Computed values

| Crystal | Symmetry | System | Functional | Remark | Calculated direct band gap [eV] | experiment |
|---|---|---|---|---|---|---|
| (100) orthorhombic BaCaP₂Zn surface | Cmc2₁ | 8.3 Å thick | optPBE-vdW | - | 0.837 | - |
| monoclinic AsBi₂S₂ | C2/m | - | DFT (PBEsol) | doubtful: the gap is so narrow that the bands may be crossed or inverted | 0.154 | - |
| (100) monoclinic Mg₂N₂Zn surface | C2/m | 13.9 Å thick | HISS | - | 2.130 | - |
| Ba2CdZnO2S2 | P3m1 | (11-20) surface, 10.2 Å film | HISS | - | 3.853 | - |
| SrCaSi | F-43m | (110) surface, 5.2 Å film | vdW-DF-C09 | - | 0.953 | - |
| (001) tetragonal O₄Sr₅ surface | I4/m | 10.4 Å thick | HISS+SOC | - | 0.790 | - |
| Ca2AlNbO6 | P21/c | (010) surface, 8.1 Å film | HISS | - | 5.031 | - |
| (11-20) rhombohedral BeHgS₄Zn₂ surface | R3m | 3.8 Å thick | DFT (PBEsol) | - | 2.464 | - |
| (11-20) rhombohedral AlBN₂ surface | R3m | 5.7 Å thick | HSE06 hybrid DFT | - | 4.132 | - |
| Ca5MgS6 | C2/m | - | HSE06 hybrid DFT | - | 4.196 | - |
| GaNaO₂ | - | (010) slab, thickness ~7 Å, Ag replacing the outermost Na atoms | r2SCAN meta-GGA | - | 2.043 | - |
| (110) anatase HfO₂ surface | I4₁/amd | 4.2 Å thick | HSE06@PBE | - | 4.519 | bulk HfO2 (monoclinic, P21/c): smallest direct gap = 5.61 eV (powder, 300 K, diffuse reflectance) |
| monoclinic ordered Hf₀.₆Ti₀.₄S₂ | C2/m | - | DFT-LDA | - | 0.351 | - |
| (100) monoclinic Cl₃RbSn surface | P2₁/m | 5.5 Å thick | HSE06 hybrid DFT | - | 4.630 | - |
| trigonal ordered Sc₀.₅In₀.₅N | P3m1 | - | HISS | - | 2.815 | - |
| ZrPd2O6 | P-31m | (11-20) surface, 5.1 Å film | r2SCAN+D3(BJ) | - | 0.764 | - |
| Ca2ZnN2 | I4/mmm | (100) surface, 3.6 Å film | r2SCAN meta-GGA | - | 0.562 | bulk Ca2ZnN2 (crystalline Ca2ZnN2, I4/mmm): smallest direct gap = 1.9 eV (powder) |
| (100) orthorhombic F₇RbTl₂ surface | Cmmm | 3.4 Å thick | r2SCAN meta-GGA | - | 2.534 | - |
| tetragonal BiOBr | P4/nmm | sheet, 3 layers | mTASK | - | 4.138 | bulk BiOBr (P4/nmm): smallest direct gap = 3.0 eV (293 K, optical absorption) |
| (100) tetragonal AuClFrI₂ surface | I4/mmm | 8.1 Å thick | HISS | - | 2.338 | - |
| orthorhombic Ba₂Bi₂Mg | Cmc2₁ | - | DFT (PBEsol) | - | 0.494 | - |
| Sr2NH | R-3m | (10-10) surface, 5.4 Å film | HSE06 hybrid DFT | - | 0.785 | - |
| (11-20) trigonal ordered AlAs₀.₂₅Sb₀.₇₅ surface | P3m1 | 4.3 Å thick | HSE06 hybrid DFT | - | 2.323 | - |
| rhombohedral AgCs₃K₂Sb₂ | R-3m | - | r2SCAN meta-GGA | - | 1.829 | - |